Simulation summary

K₂TlBr₃ (Immm) / r2SCAN+rVV10 / DOS effective mass m_d* of the conduction band 2.6 m_0 / effective DOS N_c (T = 300 K) 1e+20 cm⁻³ / ΔE to next CB 0.03 eV / effective mass of holes 0.95 m_0 / DOS effective mass m*_DOS (holes) 6.3 m_0 / N_v at 300 K 4e+20 cm⁻³
ZrP₂S₈ (P-4n2) / r2SCAN+rVV10 / c-axis hole effective mass 0.64 m_0
Zr2RhIrBi2 (Pm) / r2SCAN / electron effective mass at 2° from the normal to the bc plane 0.27 m_0 / electron effective mass along the b axis 0.28 m_0 / effective mass of electrons at an angle of 2° to the crystallographic c axis 0.29 m_0
Y3Sc2Mg (P4/mmm) / r2SCAN / average Bader volume of Y 25.7 Å^3 / average Bader volume of Sc 32.4 Å^3 / average Bader volume of Mg 30.6 Å^3
ScHf₃As₄ (I4/mmm) / r2SCAN / electronic DOS at the Fermi energy 0.36 per eV per atom
LaCoBN (P4/nmm) / r2SCAN / 2p orbital population per B atom (occupied states) 2.2 / DOS-weighted average of E − E_F over occupied B 2p states -3.86 eV / 2p orbital population per N atom (occupied states) 3.9 / DOS-weighted average of E − E_F over occupied N 2p states -3.55 eV
K₂CrPN₄ (I-4) / r2SCAN / V/N 14.2 Å3/atom
Mg₂BeBr₆ (C2/c) / r2SCAN with spin–orbit coupling / SOC-corrected r2SCAN band gap 4.96 eV
CaZnSi₃O₈ (P-1) / HSE06 / calculated energy gap 6.08 eV
Ba₃Pt₂InO₉ (P6₃/mmc) / r2SCAN / V/N 14.5 Å3/atom
Tl₂TcF₇ (C2/c) / r2SCAN / magnitude of m_s(Tc) with SOC 1.14 Bohr magnetons
C₁₁H₁₅NO₅ (P-1) / r2SCAN+rVV10 / energy above the convex hull 234 meV/atom / atomization energy per atom 4.67 eV atom⁻¹ / density 1.45 g/cm3
C2H5ClCuO4 (P21/c) / r2SCAN+rVV10 / on-site magnetic moment m_Cu 0.68 Bohr magnetons / on-site magnetic moment m_Cl 0.06 Bohr magnetons
Pd6Cu5P (Immm) / r2SCAN / unscreened Drude ħω_p 4.69 eV / lowest unscreened intraband plasma energy over electric-field directions 4.23 eV / plasmonic figure of merit −ε′/ε″ at 633 nm 0.46 / solar absorptance α_s (opaque) 36 % / daylight transmittance of a 10 nm film 28 % / spectral width of the indefinite-permittivity range 0.00 eV
La2Rh2Au3 (C2/m) / r2SCAN / 11 component of the elastic stiffness tensor in Voigt notation 146 GPa / 12 component of the elastic stiffness tensor in Voigt notation 86.5 GPa / 13 component of the elastic stiffness tensor in Voigt notation 93.3 GPa / 22 component of the elastic stiffness tensor in Voigt notation 128 GPa / 23 component of the elastic stiffness tensor in Voigt notation 88.8 GPa / 33 component of the elastic stiffness tensor in Voigt notation 125 GPa
LaAu₄Al₈Si (P4mm) / r2SCAN / σ_abs/V for a small spherical nanoparticle in water at λ = 400–700 nm 15 μm²/μm³ / σ_abs/V for a small spherical nanoparticle in water at λ = 700–1350 nm 6.9 μm²/μm³
MoFe14Ge (Cmmm) / r2SCAN / 4d orbital population per Mo atom (occupied states) 5.4 / DOS-weighted average of E − E_F over occupied Mo 4d states -3.24 eV / 3d orbital population per Fe atom (occupied states) 6.8 / DOS-weighted average of E − E_F over occupied Fe 3d states -2.48 eV / 4s orbital population per Ge atom (occupied states) 1.4 / DOS-weighted average of E − E_F over occupied Ge 4s states -10.14 eV
Sc₃TiRh₄ (P4/mmm) / r2SCAN / imaginary part of the interband dielectric function at 3 eV 11 / imaginary part of the interband dielectric function at 5 eV 13
VMo₄ (C2/m) / r2SCAN / unscreened Drude ħω_p 7.32 eV / lowest unscreened intraband plasma energy over electric-field directions 7.03 eV / lowest-energy plasmon 11.16 eV / plasmonic figure of merit −ε′/ε″ at 633 nm 0.01 / solar absorptance α_s (opaque) 34 % / daylight transmittance of a 10 nm film 14 %
Eu2AlH7 (C2/c) / HSE06 / calculated energy gap 2.01 eV
K₃Sm(PO₄)₂ (P2₁/m) / r2SCAN / effective mass of holes at 3° to the a-axis 7.5 m_0 / b-axis hole effective mass 10 m_0 / hole effective mass at 3 degrees from the direction perpendicular to the ab plane 22 m_0
TaCoGe (Pnma) / r2SCAN / total DOS at the Fermi energy calculated with SOC 0.23 per eV per atom
CaCo₂Si₂N (I4/mmm) / r2SCAN / principal EFG component V_zz at the Ca site 0.49 ×10²¹ V/m² / quadrupole asymmetry parameter for calcium 0.00 / magnitude of the Ca quadrupole coupling constant 0.487 MHz / highest zero-field quadrupole resonance frequency of the Ca nuclei 0.104 MHz / principal EFG component V_zz at the Co site 0.92 ×10²¹ V/m² / quadrupole asymmetry parameter for cobalt 0.00
RbKPuF₆ (P-31c) / r2SCAN+U / average net Bader charge per Rb atom 0.93 e / average net Bader charge per K atom 0.91 e / average net Bader charge per Pu atom 2.72 e / average net Bader charge per F atom -0.76 e
La2NiSb4 (P-4m2) / r2SCAN+rVV10 / CIELAB lightness L* 69 / a* (CIELAB colour) 8 / b* 4 / C* value in CIELAB color space 9
Ti₄Ge₂CN (P-3m1) / r2SCAN / 2p orbital population per C atom (occupied states) 3.3 / DOS-weighted average of E − E_F over occupied C 2p states -3.68 eV / 2p orbital population per N atom (occupied states) 4.1 / DOS-weighted average of E − E_F over occupied N 2p states -5.72 eV
Ge₂TeSe (R3m) / r2SCAN+rVV10 / B_0 31 GPa [measured: Ge2TeSe (alloy, R3m): bulk modulus = 43 GPa (synchrotron powder XRD in a diamond anvil cell)]
NbMnP2 (Pnma) / r2SCAN / (ρλ)_max (worst transport axis) 90.9 ×10⁻¹⁶ Ω m²
Hf₂NiGe (P2₁/m) / r2SCAN / heat of formation -0.66 eV atom⁻¹
K2NiF4-type Sr₂SnO₄ (I4/mmm) / r2SCAN / average Bader volume of Sr 17.2 Å^3 / average Bader volume of Sn 9.2 Å^3 / average Bader volume of O 15.1 Å^3
Ba₃Pt₂Sn₇ (Cmmm) / r2SCAN / (ρλ)_max (worst transport axis) 37.1 ×10⁻¹⁶ Ω m²
Ca₃ThPu₂N₆ (C2/m) / r2SCAN / 6d orbital population per Th atom (occupied states) 1.8 / occupied Th 6d band center relative to the valence band maximum -2.84 eV / 5f orbital population per Th atom (occupied states) 0.6 / occupied Th 5f band center relative to the valence band maximum -2.04 eV / 6d orbital population per Pu atom (occupied states) 1.7 / occupied Pu 6d band center relative to the valence band maximum -2.96 eV